First-principles data

| compound | symmetry | system | lab value | theory | cell volume per atom [Å³ per atom] |
|---|---|---|---|---|---|
| GaScN2 | P3m1 | - | - | PET-OMat-S (machine-learned potential) | 13.2 |
| As2BGa | R3m | (0001) biaxial strain, ε = -0.75% | - | LAK | 18.6 |
| cubic scandium mononitride | - | (001) biaxial strain, ε = +0.75% | unstrained ScN (Fm-3m): volume = 10.94 Å³/atom (diffraction) | SevenNet-l3i5 (machine-learned potential) | 11.6 |
| sodium titanium disulfide | R-3m | - | volume = 17.87 Å³/atom (diffraction) | DFT (PBE) | 18.3 |
| KAsS2 | R-3m | - | - | PET-OMat-S (machine-learned potential) | 23.5 |
| niobium monophosphide | I4_1md | under 3 GPa pressure | - | PET-OMAD-S (machine-learned potential) | 15.3 |
| Ru2Si | P-62m | - | - | DFT (PBEsol) | 13.2 |
| InNTi3 | Pm-3m | - | - | DFT (PBEsol) | 14.3 |
| CHfN2Ti2 | P3m1 | - | - | r2SCAN meta-GGA | 10.5 |
| tetragonal lithium metaborate | - | (001) biaxial strain, ε = -0.75% | unstrained LiBO2 (P21/c): volume = 9.26 Å³/atom (diffraction) | PW91 | 7.3 |
| aluminium | - | -1% uniaxial strain parallel to [110] | unstrained Al (Fm-3m): volume = 16.41 Å³/atom (diffraction) | RPBE | 16.7 |
| BGaNP | P3m1 | (0001) biaxial strain, ε = -3% | - | CHGNet 0.3.0 (machine-learned potential) | 12.0 |
| TiTaC2 | R-3m | - | - | DFT (PBE) | 10.7 |
| antifluorite dimagnesium silicide | - | - | volume = 21.34 Å³/atom (diffraction) | PET-OMAD-S (machine-learned potential) | 21.1 |
| GaAl2AsSb2 | I-4m2 | - | - | PW91 | 27.6 |
| gallium(III) nitride | - | under 3 GPa pressure | GaN (P63mc) at ambient pressure: volume = 11.52 Å³/atom (diffraction) | r2SCAN meta-GGA | 11.3 |
| rock-salt HfC | Fm-3m | - | - | DFT (PBE) | 12.5 |
| hexagonal diamond elemental silicon | - | +1.6% uniaxial strain parallel to [11-20] | unstrained Si (Fd-3m): volume = 20.02 Å³/atom (298 K, diffraction) | DFT (PBE) | 20.7 |
| H4NbTi | P4/mmm | - | - | DFT (PBEsol) | 7.3 |
| INaS4 | I4_1/amd | - | - | MACE-MPA-0 (machine-learned potential) | 28.7 |
| O8SiSn3 | Immm | - | - | DFT (PBE) | 11.4 |
| CHfNTa | P3m1 | - | - | r2SCAN meta-GGA | 11.4 |
| Ga2NP | R3m | - | - | DFT (PBE) | 16.5 |
| caesium auride | Pm-3m | under 3 GPa pressure | CsAu (Pm-3m) at ambient pressure: volume = 38.71 Å³/atom (diffraction) | CHGNet 0.3.0 (machine-learned potential) | 35.2 |